DFT results

formula, space group, system, experiment, functional, cell volume per atom [A^3/atom]
TiTaCo5Pt, "Pmm2, #25", -, -, PET-OMat-S (machine-learned potential), 12.4
Sr2AuSb, "Fm-3m, #225", -, -, WC, 29.4
Au6In5, "C2/m, #12", uniaxially strained by -3% along [100], -, PBEsol, 20.4
Pb2Zn2S3Te, "Amm2, #38", -, -, PBEsol, 26.9
Co2C, "Pnnm, #58", uniaxially strained by -0.8% along [001], unstrained Co2C (Pnnm): volume = 9.38 Å³/atom (diffraction), PBEsol, 8.9
Zr2Pb, I4/mcm, -, -, PET-OMat-S (machine-learned potential), 24.0
C5FeO5, "C2/c, #15", at p = 0.5 GPa, C5FeO5 (C2/c) at ambient pressure: volume = 16.01 Å³/atom (diffraction), r2SCAN+D3(BJ), 14.4
TaNb2VO10, "Cm, #8", at p = 8 GPa, -, PET-OMAD-S+D3(BJ) (machine-learned potential), 11.4